r²SCAN predicts that TiTa3V3Cr5 in Pm has a cell volume per atom of 14.0 Å³ per atom.
r²SCAN predicts that Ta3N in C2/c has a cell volume per atom of 14.8 Å³ per atom.
r²SCAN gives Zr2BeB3 in P6/mmm a cell volume per atom of 11.0 Å³ per atom.
r²SCAN gives Ta5Ga2N in I4/mmm a cell volume per atom of 15.7 Å³ per atom.
r²SCAN gives ZnCr5Se8 in F-43m a cell volume per atom of 21.1 Å³ per atom.
r²SCAN gives RaLaFe2O5 in Pbam a cell volume per atom of 13.9 Å³ per atom.
r²SCAN gives Zr12O13 in C2 a cell volume per atom of 12.6 Å³ per atom.
r²SCAN gives NiTi2Te4 in C2/m a cell volume per atom of 23.3 Å³ per atom.
r²SCAN gives TaNbCH in P3m1 a cell volume per atom of 11.0 Å³ per atom.
r²SCAN predicts that YU2C3 in I4/mmm has a cell volume per atom of 15.9 Å³ per atom.
r²SCAN predicts that La3MnN5 in I4/mcm has a cell volume per atom of 14.7 Å³ per atom.
r2SCAN+rVV10 predicts that BeGa2GeN4 in Pmn2_1 has a cell volume per atom of 10.3 Å³ per atom.
r²SCAN gives MgS2 in Pa-3 a cell volume per atom of 19.0 Å³ per atom.
r²SCAN predicts that Ti2WB2 in Cmmm has a cell volume per atom of 11.5 Å³ per atom.
As measured, NiSi (Pnma) has a volume of 12.15 Å³/atom (diffraction). r²SCAN gives orthorhombic NiSi in Pnma a cell volume per atom of 11.9 Å³ per atom.
r2SCAN+rVV10 gives ordered InBr0.5Cl0.5 in Pmc2_1 a cell volume per atom of 29.9 Å³ per atom.
r²SCAN predicts that Sc2AlO in P6_3/mmc has a cell volume per atom of 15.6 Å³ per atom.
PBEsol predicts that MgHf2Ti2Hg4B4 in P-3m1 has a cell volume per atom of 15.0 Å³ per atom.
r²SCAN gives CrB-type YSi a cell volume per atom of 21.7 Å³ per atom.
r²SCAN gives Mn5Co4B2 in I4_1/amd a cell volume per atom of 10.5 Å³ per atom.
r²SCAN predicts that tetragonal inverse spinel Mg2SnO4 has a cell volume per atom of 11.5 Å³ per atom.
r2SCAN+rVV10 predicts that MoTe3O12 in P-1 has a cell volume per atom of 11.5 Å³ per atom.
r²SCAN predicts that V2B in I4/mcm has a cell volume per atom of 10.4 Å³ per atom.
Experimentally, Ti2Ga (P63/mmc) has a volume of 16.15 Å³/atom (diffraction). r²SCAN gives Ti2Ga in I4/mmm a cell volume per atom of 16.2 Å³ per atom.
r2SCAN+rVV10 predicts that Ta4C2N in P63/mmc has a cell volume per atom of 12.1 Å³ per atom.
r²SCAN gives La2MoN3 in Immm a cell volume per atom of 15.8 Å³ per atom.
r²SCAN predicts that LuYO3 in P63/mmc has a cell volume per atom of 14.6 Å³ per atom.
r²SCAN predicts that Ti2MoB2 in P4/mbm has a cell volume per atom of 11.4 Å³ per atom.
r²SCAN predicts that ErPt6Ga in P4/mmm has a cell volume per atom of 15.9 Å³ per atom.
r²SCAN predicts that TaOs4Al3 in I4/mmm has a cell volume per atom of 14.2 Å³ per atom.
As measured, LaBN2 (P-1) has a volume of 12.64 Å³/atom (diffraction). r²SCAN predicts that LaBN2 in P-1 has a cell volume per atom of 12.8 Å³ per atom.
r²SCAN gives Zn4BeSi2O8(O2) in P2_1 a cell volume per atom of 11.3 Å³ per atom.